Computed values

formula	symmetry	method	result	measured
orthorhombic Ca₇TlIn₂N₂ (calcium thallium indium nitride)	Cmmm, #65	r2SCAN+rVV10, from the Fermi surface	mean plasma frequency 3.23 eV	-
CaIn2Te3I2	P3m1	HSE06	computed band gap 1.4 eV	-
tetragonal PdPtBe intermetallic	P4/mmm, #123	PBEsol	mean linear thermal expansion at 300 K in the full quasi-harmonic approximation by PBEsol 10.5 10⁻⁶/K; share of the other modes' expansion at 300 K that stiffening modes cancel, by PBEsol 0.0 %	-
double perovskite FeNaCs₂Cl₆	Fm-3m, #225	r2SCAN+rVV10	volume 27 Å³/atom	volume 27.64 Å³/atom (300 K, diffraction)